First-principles data

Compound & Space group & System & Method & Remark & Ionization potential [eV] & observed \\
\hline
sodium tantalum sulfide NaTaS2 & P-6m2 & (0001) facet & r²SCAN & - & 2.02 & - \\
rubidium silver cadmium telluride RbAgCdTe2 & I-4m2 & (001) facet & r2SCAN+rVV10 & - & 2.67 & - \\
cesium praseodymium sulfide CsPrS2 & R-3m & (10-14) facet & r2SCAN+rVV10 & 4f levels left out & 4.55 & - \\
Rb-K-Cd-Sn compound RbKCdSn & Pmmn & (010) facet & r²SCAN & - & 1.97 & - \\
(100) SSb2Se2 surface & Pnma & - & r2SCAN+rVV10 & - & 5.44 & - \\
(01-12) lutetium tungstate surface & R-3c & - & r²SCAN & - & 8.37 & - \\
(111) alpha-PbO2-type titanium(IV) oxide surface & - & - & r²SCAN & - & 7.54 & TiO2 (phase not stated): ionisation energy = 7.3 eV \\
(001) BGaGe2O12Si2Tl2 surface & C2/c & - & r²SCAN & - & 6.24 & - \\
zinc tungsten nitride Zn3WN4 & P-43m & (110) facet & r²SCAN & - & 5.56 & - \\
(100) CsCuGeSe3 surface & P42_12 & - & r²SCAN & - & 4.81 & - \\
(0001) AlGeSe surface & R-3m & - & r2SCAN+rVV10 & - & 4.55 & - \\
(100) gallium(III) arsenate surface & Cmmm & - & r²SCAN & - & 8.00 & - \\
Cs6MgTl6Sn6 & R-3 & (10-11) surface & r²SCAN & - & 2.08 & - \\
(001) InPt2SbSe2 surface & P2_1 & - & r²SCAN & - & 5.44 & - \\
strontium tin oxide SrSn2O5 & Cmcm & (010) facet & r²SCAN & - & 3.74 & - \\
KVO3 & Pbcm & (120) surface & r2SCAN+U & - & 7.17 & - \\
(100) Cs2Hf3O8 surface & Immm & - & r²SCAN & - & 2.60 & - \\
(001) BiNSe2Th surface & P4/nmm & - & r²SCAN & - & 5.20 & - \\
nickel manganese chromium oxide Ni2Mn2Cr2O9 & P-3c1 & (01-12) facet & r2SCAN+U & - & 5.61 & - \\
zinc beryllium aluminum oxide Zn3BeAl8O16 & P-4m2 & (001) facet & r²SCAN & - & 6.30 & - \\
(011) weberite-type O7TaY3 surface & C222_1 & - & r²SCAN & - & 6.43 & - \\
CuAu-I ordered InGaAs2 & P-4m2 & (112) surface & r2SCAN+rVV10 & - & 5.13 & - \\
(010) tin(II) selenide surface & Cmc2_1 & - & r²SCAN & - & 4.73 & SnSe (orthorhombic (GeS-type, Pnma)): ionisation energy = 4.92 eV ((100) face, XPS secondary cut-off) \\
cadmium beryllium sulfide CdBeS2 & I-42d & (102) facet & r2SCAN+rVV10 & - & 6.51 & - \\